Calculated properties

[PET-MAD-S 1.6 (machine-learned potential)] La3AsS (P21/m): shear modulus (Hill average) = 35.27 GPa, Young's modulus (Hill average) = 87.83 GPa, Poisson's ratio (Hill average) = 0.245, longitudinal speed of sound in a polycrystal = 4.231 km/s, transverse speed of sound in a polycrystal = 2.459 km/s, elastic Debye temperature = 261.9 K
[PET-OMAD-S (machine-learned potential)] Zn2Si (Fm-3m): shear modulus (Hill average) = 9.23 GPa, Young's modulus (Hill average) = 26.72 GPa, elastic constant C11 = 93.04 GPa, elastic constant C12 = 82.07 GPa, elastic constant C44 = 13.07 GPa, Poisson's ratio (Hill average) = 0.448
[PET-OMat-S (machine-learned potential)] PdYAs2 (P4/nmm): shear modulus (Hill average) = 40.81 GPa, Young's modulus (Hill average) = 105.7 GPa, elastic constant C11 = 131.2 GPa, elastic constant C12 = 55.93 GPa, elastic constant C13 = 70.12 GPa, elastic constant C33 = 117.1 GPa
[PET-OMat-S (machine-learned potential)] Y3Ru2Al (P4/mmm), on the lattice of Y3Ru2In: shear modulus (Hill average) = 33.09 GPa, Young's modulus (Hill average) = 85.68 GPa, elastic constant C11 = 135.9 GPa, elastic constant C12 = 47.37 GPa, elastic constant C13 = 45.97 GPa, elastic constant C33 = 88.91 GPa
[SevenNet-l3i5 (machine-learned potential)] ZnMgCa2N (P4/mmm): shear modulus (Hill average) = 33.12 GPa, Young's modulus (Hill average) = 82.95 GPa, elastic constant C11 = 109.5 GPa, elastic constant C12 = 21.29 GPa, elastic constant C13 = 31.31 GPa, elastic constant C33 = 116.6 GPa
[DFT-PBEsol] WTl4O5 (I4): shear modulus (Hill average) = 22.91 GPa, Young's modulus (Hill average) = 59.31 GPa, elastic constant C11 = 75.41 GPa, elastic constant C12 = 21.37 GPa, elastic constant C13 = 40.15 GPa
[PET-OMat-S (machine-learned potential)] WScN3 (R3c) (remark: doubtful: the cell is unstable against strain in DFT): shear modulus (Hill average) = 53.25 GPa, Young's modulus (Hill average) = 146.2 GPa, elastic constant C11 = 366.8 GPa, elastic constant C12 = 168.8 GPa, elastic constant C13 = 106.0 GPa, elastic constant C33 = 272.0 GPa
[PET-OMAD-S (machine-learned potential)] Ir2HgGa (Pm-3m): shear modulus (Hill average) = 57.60 GPa, Young's modulus (Hill average) = 158.2 GPa, highest zone-centre vibration of the computed cell = 248.1 cm⁻¹, energy relative to the Fm-3m order = -89.85 meV/atom, Poisson's ratio (Hill average) = 0.373, longitudinal speed of sound in a polycrystal = 3.992 km/s
[PET-OMAD-S (machine-learned potential)] SnSi4 (Imm2): shear modulus (Hill average) = 38.54 GPa, Young's modulus (Hill average) = 98.51 GPa, Poisson's ratio (Hill average) = 0.278, Vickers hardness (empirical estimate) = 5.820 GPa, longitudinal speed of sound in a polycrystal = 6.060 km/s, transverse speed of sound in a polycrystal = 3.360 km/s
[DFT-PBEsol] BiGaCd2O6 (R3), in the Mg2GaBiO6 lattice: shear modulus (Hill average) = 67.74 GPa, Young's modulus (Hill average) = 186.2 GPa, elastic constant C11 = 393.3 GPa, elastic constant C12 = 262.2 GPa, elastic constant C13 = 188.0 GPa
[rigid-ion Morse (force field)] Mg2Zn3O5 (Imm2): shear modulus (Hill average) = 34.61 GPa, Young's modulus (Hill average) = 95.86 GPa, Poisson's ratio (Hill average) = 0.385, longitudinal speed of sound in a polycrystal = 6.370 km/s, transverse speed of sound in a polycrystal = 2.756 km/s, elastic Debye temperature = 406.8 K
[MACE-MPA-0 (machine-learned potential)] Al3Rh5 (Cmmm): shear modulus (Hill average) = 77.75 GPa, Young's modulus (Hill average) = 208.1 GPa, Poisson's ratio (Hill average) = 0.338, longitudinal speed of sound in a polycrystal = 5.973 km/s, transverse speed of sound in a polycrystal = 2.954 km/s, elastic Debye temperature = 410.9 K
[DFT-PBEsol] Sn2MgPbTe4 (Cmmm): shear modulus (Hill average) = 25.72 GPa, Young's modulus (Hill average) = 65.35 GPa, Poisson's ratio (Hill average) = 0.270, longitudinal speed of sound in a polycrystal = 3.493 km/s, transverse speed of sound in a polycrystal = 1.959 km/s, elastic Debye temperature = 208.2 K
[PET-OMat-S (machine-learned potential)] Zn8Ag3 (C2/m): shear modulus (Hill average) = 13.34 GPa, Young's modulus (Hill average) = 37.87 GPa, Poisson's ratio (Hill average) = 0.420, longitudinal speed of sound in a polycrystal = 3.438 km/s, transverse speed of sound in a polycrystal = 1.278 km/s, elastic Debye temperature = 172.6 K
[PET-OMat-S (machine-learned potential)] ordered Ta0.5Nb0.5 (Pmm2): shear modulus (Hill average) = 19.20 GPa, Young's modulus (Hill average) = 55.58 GPa, Poisson's ratio (Hill average) = 0.447, longitudinal speed of sound in a polycrystal = 4.028 km/s, transverse speed of sound in a polycrystal = 1.243 km/s, elastic Debye temperature = 160.0 K; vs measured: Ta0.5Nb0.5 (alloy, Im-3m): Debye temperature 239 K (calorimetric, T³ term of normal-state heat capacity)
[MACE-MPA-0 (machine-learned potential)] NiPtFeMn (Imm2): shear modulus (Hill average) = 88.33 GPa, Young's modulus (Hill average) = 227.3 GPa, Poisson's ratio (Hill average) = 0.286, longitudinal speed of sound in a polycrystal = 5.040 km/s, transverse speed of sound in a polycrystal = 2.757 km/s, elastic Debye temperature = 389.0 K